half-Heusler LuPtSb (space group F-43m) was studied in DFT-r2SCAN, where its net spin moment equals 0.00 μB/atom.
TlZn$_{2}$InF$_{6}$ (space group Fm$\bar{3}$m, #225) was studied in PBE0, where its net spin moment equals 0.00 μB/atom.
Pb5S2I6 (space group C2/m) was studied in DFT-PBE, where its net spin moment equals 0.00 μB/atom.
Within DFT-r2SCAN, ordered Cs$_{0.5}$Rb$_{0.5}$InF$_{3}$ (space group F$\bar{4}$3m, #216) is found to have a net spin moment of 0.00 μB/atom.
Within rev-vdW-DF2, GaOCl (space group Pnnm, #58) is found to have a net spin moment of 0.00 μB/atom.
Within DFT-r2SCAN, Li$_{3}$Ni$_{4}$MnO$_{8}$ (space group C2/m, #12) (remark: the magnetic order is undecided) is found to have a net spin moment of 0.00 μB/atom.
NiAs-type BeSe was studied in DFT-r2SCAN, where its net spin moment equals 0.00 μB/atom.
Within DFT-PBE, Dy2O2IBr (space group Pmma) (remark: 4f moments left out) is found to have a net spin moment of 0.00 μB/atom.
Mn2Cu5Zn (space group P4/mmm) was studied in DFT-r2SCAN, where its net spin moment equals 1.00 μB/atom.
Within DFT-PBE, Pd$_{8}$PtSe (space group Cmmm, #65) is found to have a net spin moment of 0.09 μB/atom.
Within DFT-PBEsol, CrNbN (space group P4/nmm) is found to have a net spin moment of 0.00 μB/atom.
LaBiTe$_{3}$ (space group C2/m, #12) was studied in r2SCAN+rVV10, where its net spin moment equals 0.00 μB/atom.
Within r2SCAN+rVV10, TlHgInTe4 (space group I-4) is found to have a net spin moment of 0.00 μB/atom.
Within DFT-r2SCAN, RuZn$_{6}$ (space group Fm$\bar{3}$m, #225) is found to have a net spin moment of 0.00 μB/atom.
FePd (space group Pmmm, #47) was studied in DFT-r2SCAN, where its net spin moment equals 1.71 μB/atom. Measurements on Fe0.5Pd0.5 (alloy, Fm-3m) find a saturation moment per atom of 1.604 μB.
Within DFT-HSE06, B$_{2}$O$_{3}$ (space group I$\bar{4}$2d, #122) is found to have a net spin moment of 0.00 μB/atom.
Within rev-vdW-DF2, AgCO$_{3}$ (space group C2/c, #15) is found to have a net spin moment of 0.00 μB/atom.
Within r2SCAN+rVV10, BaSiO$_{3}$ (space group Pbcm, #57) is found to have a net spin moment of 0.00 μB/atom.
Within DFT-r2SCAN, LiCrTc$_{2}$O$_{6}$ (space group R3, #146) is found to have a net spin moment of 0.30 μB/atom.
MnP$_{2}$ (space group Pnnm, #58) was studied in DFT-PBE, where its net spin moment equals 0.33 μB/atom.
Within r2SCAN+U, Ni$_{4}$FeO$_{5}$ (space group I4/m, #87) is found to have a net spin moment of 0.00 μB/atom.
Mn$_{3}$Ni$_{3}$SbAs$_{2}$ (space group I$\bar{4}$m2, #119) was studied in DFT-r2SCAN, where its net spin moment equals 1.34 μB/atom.
Within r2SCANh, KMgAs (space group P4/nmm, #129) is found to have a net spin moment of 0.00 μB/atom.
Within DFT-PBEsol, monoclinic Pm$_{2}$O$_{3}$ (remark: 4f moments left out) is found to have a net spin moment of 0.00 μB/atom.